Calculated properties

A two-dimensional structure of tungsten ditelluride (WTe2) was studied in HSE06@PBE, where its calculated band gap equals 1.6 eV.

A two-dimensional structure of WSeTe (space group No. 164) (3-layer-thick film) was studied in HSE06@PBE, where its calculated band gap equals 1.1 eV.

Cd3ZnS3Se (space group No. 38) was studied in PBE+D3, where its calculated band gap equals 1.0 eV.

In experiments on CuGaSe2 (I-42d), the band gap is 1.68 eV (chalcopyrite). Within HSE06 hybrid DFT, chalcopyrite copper gallium diselenide is found to have a calculated band gap of 1.4 eV.

Experimentally, bulk BN (phase not stated) has a band gap of 6.4 eV (300 K, indirect). Within DFT (PBEsol), the (11-20) w-boron nitride surface (film 5.1 angstroms in thickness) is found to have a calculated band gap of 3.8 eV.

BiIn8Ag6Sb (space group No. 8) was studied in r2SCAN+rVV10, where its calculated band gap equals 0.0 eV.

Within r2SCAN meta-GGA, Zn5S3Te2 (space group No. 5) is found to have a calculated band gap of 2.1 eV.

Within DFT (PBEsol), ScInN2 (space group P4/mmm) is found to have a calculated band gap of 0.4 eV.

Within r2SCAN+D3(BJ)+SOC, a (100) film of Te (about 11 Å thick, with Se for the outermost Te) is found to have a calculated band gap of 0.0 eV.

Within rev-vdW-DF2, the (010) Pt2GeSi surface (space group No. 26) (film 6.0 angstroms in thickness) is found to have a calculated band gap of 0.0 eV.

the (11-20) TiBeB surface (space group No. 187) (film 9.8 angstroms in thickness) was studied in DFT (PBE), where its calculated band gap equals 0.0 eV.

When bulk Ag2Te (P21/c) is measured, the band gap is 0.06 eV. the (010) beta-silver telluride surface (film 8.8 angstroms in thickness) was studied in r2SCAN meta-GGA (remark: doubtful: the gap is so narrow that the bands may be crossed or inverted), where its calculated band gap equals 0.1 eV.

PbHfGeSiO8 (space group No. 2) was studied in GW (G0W0@PBE), where its calculated band gap equals 2.4 eV.

Within HSE06@PBE, the (100) Ga2InP2As surface (space group No. 44) (film 4.0 angstroms in thickness) is found to have a calculated band gap of 2.5 eV.

In experiments on bulk Ta2O5 (Amm2), the band gap is 4.0 eV (powder, diffuse reflectance). The (010) face of tantala (Ta2O5) (space group No. 65) (film 12.9 angstroms in thickness) was studied in DFT-LDA, where its calculated band gap equals 0.9 eV.

A thin film exposing the (10-10) face of ZnMg2O3 (thickness ≈ 10 Å, indexed as {211} in the underlying cubic cell, Ca substituted for the outermost Mg) was studied in HSE06@PBE, where its calculated band gap equals 2.1 eV.